DFT results

CdInAlO4 in R3m / HSE06 hybrid DFT / calculated smallest direct gap 2.505 eV
iridium (Ir), (111) surface, 4.5 Å thick film / PET-MAD-S 1.6 (machine-learned potential) / surface energy 2.5 J/m2
TiGeO4 in Pnc2 / DFT (PBEsol) / mean distance from Ti to its 6 nearest neighbours 1.968 Å
cubic rubidium tetrahydroborate in F-43m, #216, (001) surface, 13.9 Å thick film / DFT (PBEsol) / surface energy 0.1 J/m2
SiGe5C2 in P-42m, #111, P atom occupying a Ge lattice site (next to 4 Ge), 1 out of 20 / DFT (PBE) / density of states within about 0.4 eV of the Fermi level 0.119 states/eV per atom
Ga3Al2PSb2As2 in Cm / DFT (PBEsol) / volume 25 Å³/atom
Cr3Te4 in C2/m, #12, (001) surface, 18.4 Å thick film / DFT (PBE) / surface energy 0.8 J/m2
potassium chloride (KCl), (001) surface, 18.7 Å thick film / DFT-LDA / electron affinity 1.4 eV [measured: KCl (Fm-3m): electron affinity 0.38 eV (single crystal, additively coloured crystal with K colloids, 300-450 C, assuming metal work function 2.2 eV, electronic conductivity temperature dependence)]
zirconium germanate (ZrGeO4) in C2/m, #12 / DFT (PBEsol) / shortest distance between two atoms 1.733 Å
dicobalt phosphide (Co2P) in Pnma, #62, (001) surface, 9.8 Å thick film / PBE+rVV10L (remark: doubtful: it includes the strain energy of another functional's geometry) / surface energy 2.4 J/m2
Ga2AlSbAs2 in Imm2, (010) surface, 12.5 Å film / DFT (PBE) / mean distance to the nearest neighbour 2.520 Å / distance between the film's outermost nuclei 10.93 Å / shortest distance between two atoms 2.491 Å
Cd3S2Se in P3m1, #156, (11-20) surface, 8.5 Å thick film / HSE06 hybrid DFT / calculated band gap 2.5 eV
AlInScN3 in P3m1, #156 / PET-OMAD-S (machine-learned potential) / volume 11 Å³/atom
Sn3PtSe8 in P-3m1, neutral Pt-on-Sn antisite (site 2 of 2), 36-atom cell / rev-vdW-DF2 (remark: doubtful) / net spin moment of the cell 0.249 μB / largest spin moment on one atom 0.020 μB
ZnCd3O4 in C2/m, #12, (010) surface, 4.9 Å thick film / r2SCAN0+D4 (remark: doubtful: the step to a band edge, which was taken from another method's bands, may not hold here) / calculated band gap 1.1 eV [measured: bulk ZnCd3O4 (alloy, Fm-3m): optical gap 2.8 eV]
GeBiSbTe4, As substituting for Te (next to 3 Bi and 3 Sb) in a sheet, 25% As / HSE06 hybrid DFT (remark: doubtful) / net spin moment of the cell 0.124 μB / largest spin moment on one atom 0.027 μB